{"formula": "C5H7N11O6", "sg": "P-1, #2", "xc": "r2SCAN+SOC", "valence-band spin splitting [meV]": 0.00, "VB spin-splitting coefficient α [eV Å]": 0.00, "spin-orbit-induced spin splitting in the conduction band [meV]": 0.00, "spin-splitting strength α in the conduction band [eV Å]": 0.00}
{"formula": "Hf2Ni2Rh4B", "sg": "I4/mmm, #139", "xc": "DFT (r2SCAN)", "mean Hf Bader volume [Å^3]": 12.2, "mean Ni Bader volume [Å^3]": 12.2, "mean Rh Bader volume [Å^3]": 16.6, "mean B Bader volume [Å^3]": 6.0}
{"formula": "CaSi(PO4)2", "sg": "P-3, #147", "xc": "DFT (r2SCAN)", "energy above the convex hull [meV/atom]": 54, "cohesive energy Ec [eV per atom]": 5.77, "D_calc [g cm⁻³]": 3.34}
{"formula": "Na6IrO6(O2)", "sg": "P-1", "xc": "hybrid DFT (HSE06)", "magnitude of the largest Ir magnetic moment within atomic spheres [μB]": 0.83, "magnitude of the largest O magnetic moment within atomic spheres [μB]": 0.31}
{"formula": "θ-TaN", "sg": "P-6m2", "xc": "DFT (r2SCAN)", "lightness in the CIE L*a*b* color space": 70, "a* value": 0.00, "CIE b*": -1, "CIE 1976 a,b chroma": 1}
{"formula": "ZnInGaSe2S2", "sg": "C2, #5", "xc": "DFT (r2SCAN)", "elastic constant C11 [GPa]": 80.9, "elastic constant C12 [GPa]": 34.4, "elastic constant C13 [GPa]": 13.0, "elastic constant C22 [GPa]": 61.4, "elastic constant C23 [GPa]": 34.5, "elastic constant C33 [GPa]": 71.9}
{"formula": "PdSn4Se3", "sg": "Pm", "xc": "r2SCAN+rVV10", "Pd 4d partial density of states at the Fermi level per eV per Pd atom": 0.15, "Sn 5s partial density of states at the Fermi level per eV per Sn atom": 0.064, "Sn 5p partial density of states at the Fermi level per eV per Sn atom": 0.17, "Se 4p partial density of states at the Fermi level per eV per Se atom": 0.11}
{"formula": "bismuth manganite (BiMnO3)", "sg": "P21/c, #14", "measured": "BiMnO3 (monoclinic distorted perovskite, C2/c): band gap = 0.9 eV (powder, soft X-ray emission and absorption)", "xc": "hybrid DFT (HSE06)", "computed band gap [eV]": 1.65}